First-principles data

RuPb2 [P42/mnm], (100)-oriented surface, 13.5 Å film by DFT (PBEsol) -> calculated VBM–CBM gap 0.00 eV
PbSiC2 [R3m], (11-20)-oriented surface, 6.8 Å film by DFT (PBEsol) -> ionization potential 3.83 eV
LaTe3 [Cmcm] by MACE-MPA-0 (machine-learned potential) (remark: doubtful: it includes the strain energy of another functional's geometry) -> formation energy -1.11 eV/atom
Li4C2PN3 [Amm2] by HSE06@PBE -> calculated VBM–CBM gap 2.96 eV
Hf2ZrS6 [C2/m], sheet, 2 layers by PBE+D3(BJ) -> E_vac − E_CBM 5.28 eV
rutile (TiO2) by DFT (PBE) -> average volume per atom 10.7 Å^3/atom [expt.: volume 10.41 Å³/atom (diffraction)]
Hf3Si3N8 [R3], neutral vacant N site (Va_N) (next to 1 Si), 28-atom cell by DFT (PBEsol) -> total magnetic moment per cell 1 μ_B, maximum local spin moment 0.230 μ_B
Ga3PAsSb [P3m1], (11-20)-oriented surface, 8.1 Å film by DFT (PBEsol) -> ionization potential 4.88 eV
ordered Al0.75Ga0.25N [Pm-3m] by HSEsol -> calculated largest energy gap near the Fermi level 3.201 eV, calculated HOMO-LUMO energy gap ΔE_HL 3.201 eV [expt.: Al0.75Ga0.25N (alloy, wurtzite, P63mc): band gap 5.25 eV (film, 300 K, deep-UV photoluminescence)]
Al4SbPAs2 [Pm] by WC -> effective mass of electrons 0.15 m_e
Cs2SnBr2I4 [Imm2], (110)-oriented surface, 19.8 Å film by DFT (PBEsol) -> calculated VBM–CBM gap 0.43 eV [expt.: Cs2SnBr2I4 (alloy, Fm-3m): band gap 1.4 eV (film, from diffuse reflectance spectra)]
zinc blende ZnO by DFT (PBEsol) -> cell parameter a 4.549 Å, calculated density 5.744 g/cc, ⟨d_NN⟩ 1.970 Å, mean separation ⟨d⟩ between zinc and its 4 closest neighbors 1.970 Å [expt.: a = 4.47 Å (zinc-blende); ZnO (hexagonal (6mm), P63mc): density 5.68 g/cm³ (single crystal)]
In3GaSe3S [Pm], two-dimensional (2D) nanosheet, 3 layers by PBE0@PBE -> calculated VBM–CBM gap 2.06 eV
ordered GeS0.2Te0.8 [Cm], (010)-oriented surface, 6.1 Å film by HSE06@PBE -> ionization potential 4.83 eV
HfWC [P3m1] by SevenNet-0 (machine-learned potential) -> formation energy -0.45 eV/atom
zinc blende GaAs, (110)-oriented surface, 12.2 Å film by r2SCAN meta-GGA (remark: doubtful: it includes the strain energy of another functional's geometry) -> surface energy 0.72 J/m^2 [expt.: surface energy 0.86 J/m² (zinc-blende, (110) face)]